Simulation summary

trigonal ordered Sn0.25Si0.75C (space group P3m1), substitutional B on the C site (site 1 of 4), -1.5% biaxial strain in the (0001) plane (indexed on the ordered cell), 1 in 16 by PET-OMAD-S (machine-learned potential) -> substitution energy 1.70 eV
monoclinic NiPS3 (space group C2/m) by PBE+D3(BJ) (remark: not the ground state) -> density of states within about 0.2 eV of the Fermi level 0.272 states/eV per atom, spin polarisation near the Fermi level -1.57 %, largest spin moment on one atom 1.221 μB [experiment: ordered moment = 1.05 μB (monoclinic layered honeycomb, for Ni, quoted from earlier experiment)]
Ge2SiN4 (space group R3m), Sb substituting for Ge (4-fold site), 1 in 8 by DFT-PBE -> calculated widest gap near the Fermi level 1.763 eV, calculated gap between filled and empty levels 0.000 eV
orthorhombic TaVN2(100) surface (space group Imm2), slab thickness = 4.3 Å by DFT-PBE -> work function 3.62 eV
rhombohedral Bi2Se3 (space group R-3m), 2D form, number of layers: 1 by r2SCAN+rVV10 -> ionization potential 6.23 eV
trigonal ordered Hf0.5Zr0.5SSe (space group P-3m1), substitutional Te on the S site, on 1 of 8 sublattice sites by PBE+D3(BJ) -> lattice constant a 3.686 Å, lattice constant c 12.03 Å, mean distance from the doped site to its 3 nearest neighbours 2.873 Å, change in volume per atom 2.814 %
tetragonal FeCoNi(100) surface (space group I4mm), slab thickness = 5.0 Å by MEAM (force field) -> surface energy 2.12 J/m2
orthorhombic PtNiSi2 (space group Pmc21) by DFT (r2SCAN) -> volume 13.5 Å³/atom
tetragonal Li4WO4 (space group I4/m) by DFT-PBE -> volume 10.5 Å³/atom
HfVO4, thin (010)-oriented layer, ~13 Å thick ({110} of the parent tetragonal lattice), outermost O replaced by S by DFT (r2SCAN) -> magnetic moment 0.17 μB/atom
rhombohedral NaNbO3 (space group R3c) by MS2 -> calculated band gap 2.98 eV [experiment: NaNbO3 (orthorhombic perovskite, Pbcm): band gap = 3.45 eV]
D022 VPt3 (space group I4/mmm), (100) surface, 7.7 Å film by DFT (r2SCAN) (remark: doubtful) -> work function 5.05 eV
rhombohedral Ge5Si9 (space group R3m), substitutional P on the Ge site (site 1 of 5), on 1 of 15 sublattice sites by DFT-PBEsol -> lattice constant a 3.901 Å, lattice constant c 66.53 Å, mean distance from the doped site to its 4 nearest neighbours 2.333 Å, change in volume per atom -0.788 %
α-quartz GeO2(0001) surface, slab thickness = 5.7 Å by DFT-PBEsol -> ionization potential 8.15 eV
S-phase MgCuAl2 by LDA (VWN) -> density of states within about 0.2 eV of the Fermi level 0.272 states/eV per atom
PtNiGeSi, thin (010)-oriented layer, thickness of about 12 Å, with substitution of the outermost Pt by Ir by DFT (r2SCAN) (remark: doubtful) -> density of states at the Fermi level 0.327 states/eV per atom